DFT results

Experiment gives Zn0.8Mg0.2O (alloy, wurtzite, P63mc) an optical gap of 3.75 eV (film, 300 K, nominal composition, Mg fraction 0.1725 by EDX, Tauc plot of absorption). PBEsol0 gives MgZn4O5 [C2/m] a calculated widest gap in the density of states around EF of 3.856 eV and a calculated ε(lowest unoccupied) − ε(highest occupied) of 3.856 eV.
GGA-PBEsol predicts that a Mg atom occupying an Ag lattice site (Mg_Ag) in Rb2AgSb [Cmcm] (12.5% Mg) has a calculated widest gap in the density of states around EF of 0.973 eV and a calculated ε(lowest unoccupied) − ε(highest occupied) of 0.000 eV.
GGA-PBE predicts that Li2Mn3NbO8 [C2/m] has a calculated widest gap in the density of states around EF of 0.797 eV and a calculated ε(lowest unoccupied) − ε(highest occupied) of 0.000 eV.
Measurements on undoped KBe2BO3F2 (R32) find an optical gap of 8.43 eV (UV absorption edge). HSE06@PBE predicts that a Si atom occupying a B lattice site (Si_B) in KBBF (KBe2BO3F2) [R32] (1 in 4) has a calculated widest gap in the density of states around EF of 3.053 eV, a calculated ε(lowest unoccupied) − ε(highest occupied) of 3.016 eV, a cell spin magnetic moment of 1 Bohr magnetons and a largest on-site spin moment of 0.265 Bohr magnetons.
DFT-LDA gives an In atom occupying a Zn lattice site (In_Zn) in a sheet of ZnGa2S4 (1 in 4) a calculated widest gap in the density of states around EF of 1.169 eV and a calculated ε(lowest unoccupied) − ε(highest occupied) of 0.000 eV.
Experimentally, Hf3N4 (cubic Th3P4 type, I-43d) has a band gap of 1.8 eV (nearly direct; spectroscopy combined with theory, soft X-ray spectroscopy). HSEsol predicts that Hf3N4 [I41/amd] has a calculated widest gap in the density of states around EF of 1.809 eV and a calculated ε(lowest unoccupied) − ε(highest occupied) of 1.809 eV.
r²SCAN gives MgZnW2O8 [P2] a calculated widest gap in the density of states around EF of 3.433 eV and a calculated ε(lowest unoccupied) − ε(highest occupied) of 3.433 eV.
GGA-PBEsol predicts that a neutral Al vacancy (next to 3 C and 2 O) in Al2CO [P-6m2] (32-atom cell) has a calculated widest gap in the density of states around EF of 0.884 eV and a calculated ε(lowest unoccupied) − ε(highest occupied) of 0.000 eV.
r²SCAN gives a Sb atom occupying a Ge lattice site (Sb_Ge) in GeSi7 [P-42m] (under -2.25% of biaxial strain in the (001) plane, 1 in 4) a calculated widest gap in the density of states around EF of 0.210 eV and a calculated ε(lowest unoccupied) − ε(highest occupied) of 0.000 eV.
In experiments on undoped MgSiN2 (wurtzite-type superstructure, orthorhombic, Pna21), the band gap is 5.6 eV (powder, X-ray absorption and emission spectroscopy). r²SCAN predicts that neutral Si on the Mg site (Si_Mg) in β-NaFeO2-type MgSiN2 (32-atom cell) has a calculated widest gap in the density of states around EF of 2.558 eV and a calculated ε(lowest unoccupied) − ε(highest occupied) of 2.558 eV.
r²SCAN predicts that neutral Al on the Sb site (Al_Sb) (site 6 of 6) in InAlSb2 [P3m1] (36-atom cell) has a calculated widest gap in the density of states around EF of 0.635 eV and a calculated ε(lowest unoccupied) − ε(highest occupied) of 0.000 eV.
HSE gives Sb substituting for Zn (site 2 of 5) in Zn5STe4 [R3m] (1 in 20) (remark: doubtful) a calculated widest gap in the density of states around EF of 0.888 eV.